First-principles data

Crystal	Symmetry	Functional	Remark	Result	observed
β-alumina (NaAl₁₁O₁₇)	-	HSEsol	-	length of lattice vector a 5.563 Å; c 22.454 Å	a = 5.59, c = 22.5 Å (D5_6)
niobium pentafluoride	#12	PBE	it relaxed far from the starting structure	length of lattice vector a 10.482 Å; lattice parameter b 15.289 Å; c 5.955 Å; β 90.67 degrees	a = 9.486, b = 14.297, c = 4.989 Å (single crystal, 100 K, single-crystal XRD, on the paper's own axes)
B2 TiRu	#221	optB88-vdW	-	length of lattice vector a 3.075 Å	a = 3.067 Å (B2)
potassium hydride	#225	HSE06	-	length of lattice vector a 5.672 Å	a = 5.7 Å (B1)
YFe₃	#166	MS2	-	length of lattice vector a 5.078 Å; c 24.019 Å	a = 5.133, c = 24.6 Å (PuNi3 type)
Nd3Ni13B2	P6/mmm	B3LYP	-	length of lattice vector a 5.060 Å; c 11.142 Å	a = 5.005, c = 10.904 Å (hexagonal, X-ray diffraction)
bcc rubidium	-	PBE+D3	-	length of lattice vector a 5.553 Å	a = 5.705 Å (bcc, 293 K)
orthorhombic chromium monoboride	-	PBE	-	length of lattice vector a 2.925 Å; lattice parameter b 7.836 Å	a = 2.967, b = 7.868, c = 2.931 Å (Guinier-Hägg X-ray diffraction, on the paper's own axes)
phosphoric acid	#14	HSE06	-	length of lattice vector a 5.904 Å; lattice parameter b 4.804 Å; c 12.356 Å; β 96.69 degrees	-
rocksalt lanthanum monosulfide	-	MS2	-	length of lattice vector a 5.852 Å	a = 5.855 Å
sodium nitrite	#44	LDA	-	length of lattice vector a 3.384 Å; lattice parameter b 5.308 Å; c 5.373 Å	a = 3.665, b = 5.358, c = 5.67 Å (diffraction, on the paper's own axes)
copper aluminum ditelluride	#122	HSEsol	-	length of lattice vector a 6.006 Å; c 11.895 Å	a = 5.976, c = 11.8 Å (chalcopyrite, 298 K)
Tl4CdI6	P4/mnc	PBE+D3	-	length of lattice vector a 9.131 Å; c 9.654 Å	a = 9.222, c = 9.603 Å (diffraction)
Ba₂YInSe₅	#36	r2SCAN	-	length of lattice vector a 4.288 Å; lattice parameter b 18.995 Å; c 13.450 Å	a = 4.252, b = 18.74, c = 13.271 Å (153 K, diffraction, on the paper's own axes)
Zr₂Ga	#140	revPBE+D3	-	length of lattice vector a 6.595 Å; c 5.365 Å	a = 6.708, c = 5.437 Å (diffraction)
calomel (mercury(I) chloride)	-	revTPSS	-	length of lattice vector a 4.566 Å; c 11.068 Å	a = 4.47, c = 10.91 Å (D3_1 type)
rocksalt neodymium nitride	-	LAK	-	length of lattice vector a 5.207 Å	a = 5.129 Å (diffraction)
Ag2In2GeSe6	Cc	rVV10	-	length of lattice vector a 12.978 Å; lattice parameter b 7.665 Å; c 12.928 Å; β 109.98 degrees	a = 12.692, b = 7.492, c = 12.644 Å (on the paper's own axes)
Pd2Ga	Pnma	PBE0	-	length of lattice vector a 5.585 Å; lattice parameter b 4.045 Å; c 7.787 Å	a = 5.493, b = 4.064, c = 7.814 Å (diffraction, on the paper's own axes)
beta-Ga2Se3	Cc	r2SCAN	-	length of lattice vector a 6.722 Å; lattice parameter b 11.812 Å; c 6.687 Å; β 108.59 degrees	a = 6.661, b = 11.652, c = 6.649 Å (X-ray powder diffraction, on the paper's own axes)
NaCl-type lithium bromide	-	rev-vdW-DF2	-	length of lattice vector a 5.460 Å	a = 5.49 Å (298 K)
paratellurite (tellurium dioxide)	-	vdW-DF2	-	length of lattice vector a 5.066 Å; c 7.740 Å	a = 4.81, c = 7.613 Å (paratellurite, tetragonal)
CuCd(SeO₃)₂	#14	B3LYP	-	length of lattice vector a 7.357 Å; lattice parameter b 11.907 Å; c 7.481 Å; β 96.29 degrees	-
A15 Mo₃Ga	-	r2SCANh	-	length of lattice vector a 4.924 Å	a = 4.94 Å (A15)
Zn2GeO4	R-3	PBEsol	-	length of lattice vector a 14.261 Å; c 9.512 Å	a = 14.19, c = 9.46 Å (R-3)
lanthanum tritelluride	#63	revPBE+D3	-	length of lattice vector a 4.348 Å; lattice parameter b 25.610 Å; c 4.360 Å	a = 4.392, b = 26.245, c = 4.417 Å (powder XRD, on the paper's own axes)
Ba₄Ga₄SnSe₁₂	#114	revPBE+D3	-	length of lattice vector a 13.582 Å; c 6.430 Å	a = 13.607, c = 6.51 Å (153 K, diffraction)
zircon-type ytterbium phosphate	-	revPBE	-	length of lattice vector a 7.016 Å; c 6.079 Å	a = 6.824, c = 5.98 Å (zircon)
YNiC₂	#38	LAK	-	length of lattice vector a 3.646 Å; lattice parameter b 4.518 Å; c 6.067 Å	a = 3.572, b = 4.507, c = 6.032 Å (single crystal, 320 K, single-crystal X-ray diffraction, on the paper's own axes)
rock-salt SrO	Fm-3m	r2SCAN+rVV10	-	length of lattice vector a 5.140 Å	a = 5.15 Å (rock salt)
mercurous fluoride	#139	MS2	-	length of lattice vector a 3.680 Å; c 10.923 Å	a = 3.67, c = 10.9 Å (D3_1 type)
hexagonal perovskite Ba₅Ta₄O₁₅	-	HSE06+D3	-	length of lattice vector a 5.740 Å; c 11.707 Å	a = 5.789, c = 11.82 Å (298 K, powder X-ray diffraction)